Calculated properties

We ran vdW-DF2 on Hf2VS2Se4 in Cm (+2% biaxial strain in the (001) plane, other dimensions held) and found that its net magnetization is 0.12 μB per atom.

In the lab, Mo (Im-3m) shows a volume of 15.57 Å³/atom (diffraction). When Mo in I4/mmm is calculated with PBEsol, the V/N is 15.7 Å^3/atom.

We ran PBEsol on monoclinic CdSnBe2Te4 in C2 and found that its calculated energy gap is 0.27 eV.

We ran r²SCAN+rVV10 on tetragonal TiFe2Zn in P4/mmm (remark: doubtful) and found that its V/N is 13.0 Å^3/atom.

We ran r2SCAN on Sr4Au3Sb in I4/mmm (+2% biaxial strain in the (001) plane) and found that its D(E) averaged from about 0.2 eV below to about 0.2 eV above E_F is 0.524 states/eV per atom, its E_strain is 5.561 meV/atom and its half-trace of the in-plane stress tensor (compression negative) is 1.479 GPa.

When trigonal Cu7Ag2 in P-31m is calculated with rSCAN, the D(E) averaged from about 0.2 eV below to about 0.2 eV above E_F is 0.239 states/eV per atom.

We ran r²SCAN+D3(BJ) on triclinic C10H12N2O8Se2 in P-1 (remark: doubtful) and found that its electron effective mass is 4.19 m0.

When monoclinic CAsF5N2OTe2 in P21/c is calculated with r²SCAN+D3(BJ), the V/N is 16.1 Å^3/atom.

As measured, CdSiAs2 (I-42d) has a = 5.884, c = 10.882 Å (chalcopyrite, 298 K) and a density of 5.12 g/cm³ (chalcopyrite, 298 K, X-ray). We ran HSE06 on chalcopyrite cadmium silicon arsenide in I-42d and found that its lattice parameter a is 5.914 angstrom, its lattice parameter c is 10.95 angstrom, its mass density is 5.037 g/cm³, its mean distance to the closest neighbouring atom is 2.435 angstrom, its minimum distance from As to its nearest neighbors is 2.363 angstrom and its longest As bond length in the first coordination shell is 2.651 angstrom.

We ran BEEF-vdW on trigonal CdHfF6 in P3 and found that its electron effective mass is 0.72 m0.

We ran r2SCAN on Hf3Si in I-4 and found that its V/N is 19.8 Å^3/atom.

We ran HSE06 on FePtO3 in Cmmm and found that its maximum local spin moment is 3.716 μB.

We ran SevenNet-0 (machine-learned potential) on Nb2WMoO8 in Cmmm (remark: doubtful: it relaxed to a cell whose proportions differ from the given one's by over 8%; without LO-TO splitting) and found that its ω_max(Γ) is 549 1/cm.

We ran r2SCAN on orthorhombic TaNbRu4Co2 in Pmm2 and found that its lattice parameter a is 3.791 angstrom, its b-axis lattice constant is 3.826 angstrom, its lattice parameter c is 7.538 angstrom, its mass density is 12.09 g/cm³ and its mean distance to the closest neighbouring atom is 2.638 angstrom.

When tetragonal HfTiCoSi2 in I-4m2 is calculated with HSE06, the calculated energy gap is 0.00 eV.

When rhombohedral Sb2Sc2Se3Te3 in R3m (-1% biaxial strain in the (0001) plane) is calculated with rev-vdW-DF2, the calculated energy gap is 0.21 eV.

When tetragonal FeGa4Al in I4/mcm is calculated with TASK, the net magnetization is 0.27 μB per atom.

We ran r²SCAN+D3(BJ) on monoclinic AsOF in Cc (+3% biaxial strain in the (100) plane, other dimensions held) and found that its orientationally averaged effective hole mass (harmonic average) is 1.778 m0, its E_strain is 4.023 meV/atom and its half-trace of the in-plane stress tensor (compression negative) is 1.209 GPa.

When cubic SrTaO3 (+4.5% biaxial strain in the (110) plane, other dimensions held) is calculated with v2-sregTM, the D(E) averaged from about 0.2 eV below to about 0.2 eV above E_F is 0.265 states/eV per atom.

We ran PBEsol on triclinic Si6CSn4Ge in P1 (at 2 GPa) and found that its V/N is 21.7 Å^3/atom.

We ran BEEF-vdW on hexagonal RuCo7 in P-6m2 and found that its net magnetization is 1.40 μB per atom.

When NbCo7 in Fm-3m is calculated with OFR2, the D(E) averaged from about 0.2 eV below to about 0.2 eV above E_F is 0.956 states/eV per atom, the near-E_F spin polarization is -66.56 % and the maximum local spin moment is 1.962 μB.

When monoclinic Al2Se3S2 in Cm (-2% uniaxial strain along [010]) is calculated with MGGAC, the electron effective mass is 0.71 m0.

We ran HSE06 on rhombohedral CuIn2Bi in R3m (remark: doubtful: it includes the strain energy of another functional's geometry) and found that its formation energy is 0.07 eV atom⁻¹.